Simulation summary

Calculations on Ga3AlSbP3 (#160) with DFT-PBE yield a mean atomic volume of 23.2 A^3/atom.

With DFT (LDA), we obtain for PdLu4Ge8 (#25) (at 5 GPa) a mean atomic volume of 17.8 A^3/atom.

Calculations on Al6P5As (#156) with SevenNet-0 (machine-learned potential) yield a mean atomic volume of 21.3 A^3/atom.

Calculations on Ni6FeMn (#123) (+1.6% uniaxial strain along [001]) with MEAM (force field) yield a mean atomic volume of 11.3 A^3/atom.

With DFT (LDA), we obtain for Sc7Mg (#187) (+2.4% biaxial strain in the (0001) plane) a mean atomic volume of 23.1 A^3/atom.

With MACE-MPA-0 (machine-learned potential), we obtain for Sn4Pt (#68) (+1% biaxial strain in the (001) plane) a mean atomic volume of 24.8 A^3/atom. As measured, unstrained Sn4Pt (Ccce) has a volume of 23.39 Å³/atom (diffraction).

With DFT-PBEsol, we obtain for YSb2BN4 (#8) (at 6 GPa) a mean atomic volume of 12.8 A^3/atom.

Calculations on Ni2CoSi6 (#71) with GFN1-xTB (tight binding) yield a mean atomic volume of 14.4 A^3/atom.

With DFT-PBE, we obtain for InGaAlAs3 (P3m1) (+1.5% uniaxial strain along [11-20]) a mean atomic volume of 25.8 A^3/atom.

With MACE-MPA-0 (machine-learned potential), we obtain for ordered Hf0.25Zr0.75O2 (#15) a mean atomic volume of 11.7 A^3/atom.

Calculations on ordered Ge0.5Si2.5N4 (#6) (+1.5% biaxial strain in the (001) plane) with DFT-PBEsol yield a mean atomic volume of 11.0 A^3/atom.

Calculations on Fe2SrP2 (#139) with DFT-r2SCAN yield a mean atomic volume of 16.3 A^3/atom.

With PET-OMAD-S (machine-learned potential), we obtain for VTaS5 (#6) a mean atomic volume of 20.9 A^3/atom.

With PET-OMAD-S (machine-learned potential), we obtain for Zr2HfSiO8 (#82) (at 10 GPa) a mean atomic volume of 10.1 A^3/atom.

Calculations on Cu10EuP4 (#12) with PBE+U yield a mean atomic volume of 14.2 A^3/atom.

With DFT-PBE, we obtain for SiO2 (#33) (-1.5% biaxial strain in the (001) plane) a mean atomic volume of 15.0 A^3/atom. In experiments on unstrained SiO2 (P3121), the volume is 12.62 Å³/atom (diffraction).

Calculations on LaAs (F-43m) with PBE+D3(BJ) yield a mean atomic volume of 38.2 A^3/atom. Measurements on LaAs (Fm-3m) find a volume of 29.09 Å³/atom (diffraction).

With DFT-r2SCAN, we obtain for TiZr2Pb3O9 (#6) (+0.8% biaxial strain in the (010) plane) a mean atomic volume of 14.2 A^3/atom.

Calculations on YRu3Si2 (P6/mmm) (-1.5% biaxial strain in the (10-10) plane) with PET-MAD-S 1.6 (machine-learned potential) yield a mean atomic volume of 15.6 A^3/atom.

With DFT-PBEsol, we obtain for NbLaO4 (#26) a mean atomic volume of 13.6 A^3/atom. Experimentally, NbLaO4 (C2/c) has a volume of 13.85 Å³/atom (diffraction).

Calculations on W4Se7Te (P3m1) (+3% biaxial strain in the (0001) plane) with GFN1-xTB (tight binding) yield a mean atomic volume of 19.8 A^3/atom.

With DFT-PBEsol, we obtain for AlScBi2O6 (#123) (at 10 GPa) a mean atomic volume of 11.2 A^3/atom.

With DFT (LDA), we obtain for In7Ni4Sb (#160) (-1.2% biaxial strain in the (0001) plane) a mean atomic volume of 18.5 A^3/atom.

With PBE+D3(BJ), we obtain for In8Te2Se3S3 (Pm) (+1.5% biaxial strain in the (001) plane) a mean atomic volume of 30.0 A^3/atom.

Calculations on GaN with DFT-r2SCAN yield a mean atomic volume of 11.4 A^3/atom. Measurements on it find a volume of 11.52 Å³/atom (diffraction).

With PET-OMat-S (machine-learned potential), we obtain for Sn2Cu2AgNi3 (#25) (+2.4% biaxial strain in the (001) plane) a mean atomic volume of 14.6 A^3/atom.

With DFT-PBE, we obtain for H4MgO2Cl2 (#12) a mean atomic volume of 13.8 A^3/atom. In experiments on H4MgO2Cl2 (C2/m), the volume is 12.65 Å³/atom (298 K, diffraction).

With DFT (LDA), we obtain for ZnCd2Pt (#123) (+1% uniaxial strain along [001]) a mean atomic volume of 16.7 A^3/atom.

Calculations on NaGdGa6 (P4/mmm) with CHGNet 0.3.0 (machine-learned potential) yield a mean atomic volume of 19.7 A^3/atom.

With DFT-r2SCAN, we obtain for rock-salt LaSe a mean atomic volume of 28.5 A^3/atom. Measurements on it find a volume of 27.65 Å³/atom (diffraction).

With DFT-PBE, we obtain for NiLu2Si3 (#58) a mean atomic volume of 17.3 A^3/atom.

Calculations on ZnCoO2 (#115) with MACE-MPA-0 (machine-learned potential) yield a mean atomic volume of 12.4 A^3/atom.